Calculated properties

IrCu2 (space group I4/mmm) was studied in PET-OMat-S (machine-learned potential), where its stiffness matrix element C44 equals 106.5 GPa, its ν_VRH equals 0.345, its longitudinal wave velocity of the polycrystalline aggregate equals 4.568 km s⁻¹, its aggregate shear-wave velocity VS equals 2.219 km s⁻¹ and its elastic-constant Debye temperature TD equals 316.9 K.
B1 barium telluride (-0.75% uniaxial strain along [001]) was studied in DFT-PBEsol, where its volume per atom equals 41.6 Å3/atom. Experiment gives unstrained BaTe (Fm-3m) a volume of 42.62 Å³/atom (diffraction).
hcp zirconium (at 2 GPa) was studied in EAM (force field), where its wavenumber of the lowest-lying optical phonon at the Brillouin zone centre (negative if imaginary) equals 82.79 cm^-1.
trigonal WTaN2 (space group P3m1) was studied in r2SCAN+rVV10+SOC, where its theoretical E_gap equals 0.00 eV.
Within DFT-PBEsol, LiGa (space group Fd-3m) (remark: doubtful) is found to have a bulk resistivity at room temperature of 36.4 μΩ·cm.
Within DFT (LDA), cubic Rb3LiI4 (space group Pm-3m) (remark: doubtful: it includes the strain energy of another functional's geometry) is found to have an energy relative to the composition-weighted average of RbI and LiI in their Fm-3m forms of 96.25 meV atom⁻¹.
Within DFT-PBEsol, shandite Ni3Sn2S2 (at 5 GPa) is found to have a near-Fermi-level density of states (DOS, window half-width ≈ 0.2 eV) of 0.488 states/eV per atom.
rhombohedral NaNGeO (space group R3m) was studied in DFT-PBE, where its wavenumber of the lowest-lying optical phonon at the Brillouin zone centre (negative if imaginary) equals 49.33 cm^-1.
Within DFT-PBEsol, trigonal InAlPAs (space group P3m1) is found to have a volume per atom of 24.1 Å3/atom.
Within DFT-PBEsol, tetragonal Sn2GeSi (space group P-4m2) is found to have an incompressibility of 56 GPa.
Within vdW-DF, rhombohedral Al2PAs (space group R-3m) is found to have an E_f of -0.30 eV atom⁻¹.
Within DFT-PBEsol, cubic In3BN4 (space group P-43m) (remark: doubtful) is found to have a near-Fermi-level density of states (DOS, window half-width ≈ 0.4 eV) of 0.024 states/eV per atom.
MoTaW2 (space group P4/mmm) was studied in DFT-PBEsol, where its incompressibility equals 284 GPa.
Within DFT-PBEsol, tetragonal HfRhCoAl (space group P4mm) (on the lattice of TiRhCoAl) is found to have a ⟨dNN⟩ of 2.522 Å and a mean bond length between the Hf site and its 14 nearest neighbours of 2.762 Å.
Within DFT-PBEsol, trigonal HgZnSe2 (space group P3m1) is found to have a wavenumber of the lowest-lying optical phonon at the Brillouin zone centre (negative if imaginary) of 28.98 cm^-1.
Within PET-OMat-S (machine-learned potential), orthorhombic lanthanum nickel carbide (LaNiC2) (space group Amm2) is found to have a volume per atom of 14.0 Å3/atom.
Within PET-OMat-S (machine-learned potential), monoclinic sodium azide (NaN3) (space group C2/m) is found to have a volume per atom of 15.1 Å3/atom.
L10 PdZn (space group P4/mmm) was studied in DFT-PBEsol, where its incompressibility equals 168 GPa.
Within WC, sinoite (disilicon dinitride oxide) is found to have a reciprocal of the direction-averaged inverse hole effective mass of 2.322 m_0.
cubic KNa3F4 (space group Pm-3m) was studied in DFT-PBEsol, where its GH equals 25.26 GPa, its E_VRH equals 63.27 GPa, its maximum zone-centre vibrational frequency of the computational cell equals 351.7 cm^-1, its ν_VRH equals 0.252, its longitudinal wave velocity of the polycrystalline aggregate equals 5.375 km s⁻¹ and its aggregate shear-wave velocity VS equals 3.094 km s⁻¹.
hexagonal close-packed titanium was studied in DFT-PBEsol, where its elastic-constant Debye temperature TD equals 402.1 K. When it is measured, the Debye temperature is 426 K (hcp, 0 K, calorimetric).
Within DFT-r2SCAN, Mo3ZrN4 (space group P-6m2) is found to have a stiffness matrix element C33 of 545.2 GPa, a stiffness matrix element C44 of 113.6 GPa, a ν_VRH of 0.305, a longitudinal wave velocity of the polycrystalline aggregate of 7.747 km s⁻¹, an aggregate shear-wave velocity VS of 4.106 km s⁻¹ and an elastic-constant Debye temperature TD of 624.0 K.
Within PET-MAD-S 1.6+D3(BJ) (machine-learned potential), CdCl2 (space group R-3m) is found to have a directionally averaged lattice thermal conductivity κL at 300 K of 2.641 W m-1 K-1, a basal-plane (⊥ c) lattice thermal conductivity at T = 300 K of 3.425 W m-1 K-1, a lattice thermal conductivity in the c direction at 300 K of 1.075 W m-1 K-1 and a lattice thermal conductivity (κxx + κyy + κzz)/3 at 300 K with one isotope per element of 2.663 W m-1 K-1.
Within DFT-PBE, rhombohedral ScInN2 (space group R3m) is found to have a volume per atom of 15.2 Å3/atom.
Within DFT-PBEsol, trigonal CaAlSiH (space group P3m1) (-1% biaxial strain in the (0001) plane) is found to have an incompressibility of 60 GPa.
cubic Rb4ClF3 (space group Pm-3m) was studied in PBEsol+D3, where its GH equals 13.24 GPa, its E_VRH equals 33.97 GPa, its maximum zone-centre vibrational frequency of the computational cell equals 230.1 cm^-1, its energy relative to the composition-weighted average of RbCl and RbF in their Fm-3m forms equals 103.8 meV atom⁻¹, its ν_VRH equals 0.283 and its longitudinal wave velocity of the polycrystalline aggregate equals 3.547 km s⁻¹.
Within DFT-PBEsol, AlB2-type zirconium diboride (space group P6/mmm) (at 2.5 GPa) is found to have a near-Fermi-level density of states (DOS, window half-width ≈ 0.2 eV) of 0.102 states/eV per atom, a GH of 248.7 GPa, an E_VRH of 565.9 GPa, a stiffness matrix element C11 of 602.2 GPa, a stiffness matrix element C12 of 62.46 GPa and a stiffness matrix element C13 of 137.3 GPa. Measurements on ZrB2 (AlB2 type (C32), P6/mmm) at ambient pressure find a Young's modulus of 489 GPa (ceramic, 99.8% dense). Measurements on ZrB2 (P6/mmm) at ambient pressure find a shear modulus of 221 GPa, a C11 of 567.8 GPa (single crystal, 300 K), a C12 of 56.9 GPa (single crystal, 300 K) and a C13 of 120.5 GPa (single crystal, 300 K).
B11 TiAu (space group P4/nmm) was studied in SCAN, where its volume per atom equals 16.5 Å3/atom. In experiments on TiAu (Pm-3m), the volume is 17.23 Å³/atom (diffraction).
Heusler TiRu2Al was studied in DFT-PBEsol, where its volume per atom equals 13.7 Å3/atom.
Li2AlZn (space group F-43m) (1 + 1 superlattice) was studied in PET-MAD-S 1.6 (machine-learned potential), where its GH equals 42.77 GPa, its E_VRH equals 96.36 GPa, its maximum zone-centre vibrational frequency of the computational cell equals 408.3 cm^-1, its ν_VRH equals 0.127, its longitudinal wave velocity of the polycrystalline aggregate equals 5.781 km s⁻¹ and its aggregate shear-wave velocity VS equals 3.780 km s⁻¹.
Within Stillinger-Weber (force field), monoclinic CdHg3S4 (space group Cm) is found to have a volume per atom of 25.1 Å3/atom.
Within GW (G0W0@LDA), B1 strontium sulfide is found to have a theoretical direct band gap of 4.561 eV. Measurements on it find a smallest direct gap of 4.83 eV (NaCl type, single crystal, 2 K, direct gap at X point).